According to MACE-MPA-0 (machine-learned potential), H2CdSiO4 in Pm has a lowest zone-center optical phonon frequency (negative if imaginary) of 139.8 cm-1.

According to GGA-PBE, Hf2ZrNb2N5 in Immm (+2.25% biaxial strain in the (001) plane) has a density of states within about 0.2 eV of the Fermi energy of 0.460 states/eV per atom.

In experiments on Zr2Ni (I4/mcm), a = 6.49, c = 5.252 Å and the density is 7.234 g/cm³ (single crystal, 293 K). According to LDA, Zr2Ni in No. 140 has a cell parameter a of 6.368 Å, a lattice parameter c of 5.092 Å, a calculated density of 7.757 g/cm^3, an average nearest-neighbor distance of 2.650 Å, a minimum first-shell distance around Zr of 2.703 Å and a longest Zr–X distance (X = first-shell neighbor) of 3.372 Å.

According to PET-OMAD-S (machine-learned potential), YCu4Al8 in No. 139 (-1.5% biaxial strain in the (001) plane) has a cell volume per atom of 14.6 Å³/atom.

Experimentally, AgInTe2 (I-42d) has a smallest direct gap of 1.12 eV (300 K, absorption). According to r²SCAN, silver indium telluride (AgInTe2) in No. 122 has a calculated lowest direct band-gap energy E_dir of 0.532 eV.

At the GGA-PBEsol level, Ga6S7 in No. 11 (remark: without LO-TO splitting) shows a maximum zone-center phonon frequency (no LO-TO splitting) of 351 cm-1.

At the GGA-PBE level, TaSi3C2Ge2 in No. 6 (+0.8% uniaxial strain along [100]) shows a density of states within about 0.2 eV of the Fermi energy of 0.179 states/eV per atom.

According to GGA-PBEsol, FeCoNi2 in Pmma (+0.8% biaxial strain in the (001) plane) has a density of states within about 0.2 eV of the Fermi energy of 0.729 states/eV per atom, a DOS spin polarization near EF of -53.49 %, a largest local magnetic moment (spin contribution) of 2.697 μ_B, an E_strained − E_unstrained of 1.823 meV atom⁻¹ and a half-trace of the in-plane stress tensor (compression negative) of 3.555 GPa.

According to GGA-PBEsol, TaNb3AsP3 in No. 25 (+0.75% uniaxial strain along [100]) (remark: doubtful) has a density of states within about 0.2 eV of the Fermi energy of 0.114 states/eV per atom.

According to r²SCAN, Bi2Se in No. 164 (+1% biaxial strain in the (10-10) plane) has a half-trace of the in-plane stress tensor (compression negative) of 0.555 GPa.

Experimentally, MgZnO2 (alloy, P63mc) has a band gap of 4.5 eV (film). According to PBE0@PBE, MgZnO2 in Pmn21 has a calculated lowest direct band-gap energy E_dir of 4.189 eV.

According to vdW-DF2, MgCdZn4O6 in No. 8 (+3.6% shear strain between [001] and [010]) has a calculated Eg of 1.08 eV.

At the GGA-PBE level, Sc3AlN4 in Cmmm shows a Hill shear modulus of 149.5 GPa, a Young's modulus (Voigt–Reuss–Hill average) of 360.0 GPa, a Poisson's ratio (Voigt–Reuss–Hill average) of 0.204, an aggregate compressional wave velocity VP of 9.817 km/s and a S-wave velocity of the polycrystalline material of 5.989 km/s.

At the PET-MAD-S 1.6 (machine-learned potential) level, ZrTi2PdSi4 in No. 6 (-3% uniaxial strain along [010]) shows an E_strained − E_unstrained of 7.033 meV atom⁻¹ and a stress along the uniaxial loading direction (positive for tension) of -4.769 GPa.

According to GGA-PBEsol, PbSi5C3Ge3 in No. 156 (+2.25% uniaxial strain along [1-100]) has a cell parameter a of 3.648 Å, a lattice parameter c of 17.96 Å, a calculated density of 4.899 g/cm^3, an average nearest-neighbor distance of 2.087 Å, a minimum first-shell distance around Si of 1.871 Å and a longest Si–X distance (X = first-shell neighbor) of 2.377 Å.

At the PBE+D3(BJ) level, HfSeTe in No. 187 shows a calculated density of 8.072 g/cm^3, an average nearest-neighbor distance of 2.788 Å, a cell parameter a of 3.715 Å, a lattice parameter c of 13.26 Å and a ⟨dNN⟩ (Hf site, 6-fold coordination) of 2.788 Å.

At the r2SCAN+rVV10 level, Pb2ZrTiO6 in P4/mmm shows a mh* (harmonic average over directions) of 0.459 mₑ.

At the LDA level, SnHgSeTe in No. 6 (remark: without LO-TO splitting) shows a maximum zone-center phonon frequency (no LO-TO splitting) of 123 cm-1.

At the GGA-PBEsol level, SnGeO4 in No. 109 (+3% biaxial strain in the (001) plane, other dimensions held) (remark: without LO-TO splitting) shows a maximum zone-center phonon frequency (no LO-TO splitting) of 727 cm-1.

At the Stillinger-Weber (force field) level, Hg2Zn2S3Te in No. 156 (+2.25% shear strain between [1-100] and [0001]) shows an E_strained − E_unstrained of 0.813 meV atom⁻¹ and a shear stress τ of 0.475 GPa.

At the LDA level, CrMnV2O8 in No. 12 (-0.5% biaxial strain in the (001) plane) shows a density of states within about 0.4 eV of the Fermi energy of 0.340 states/eV per atom, a DOS spin polarization near EF of 35.05 %, a largest local magnetic moment (spin contribution) of 3.344 μ_B, an E_strained − E_unstrained of 0.521 meV atom⁻¹ and a half-trace of the in-plane stress tensor (compression negative) of -1.215 GPa.

According to r²SCAN, Ca3GeSe4 in Pmmm has a calculated density of 4.161 g/cm^3, an average nearest-neighbor distance of 2.915 Å, a cell parameter a of 4.152 Å, a lattice parameter b of 5.877 Å, a lattice parameter c of 8.321 Å and a ⟨dNN⟩ (Ge site, 6-fold coordination) of 2.908 Å.

At the Stillinger-Weber (force field) level, CdHgZn3Te5 in No. 8 (Cm order with 33% unlike pairs) shows a cell volume per atom of 30.4 Å³/atom.

At the r²SCAN level, Sn2CGe in No. 115 (at 6 GPa) shows a calculated Eg of 0.00 eV.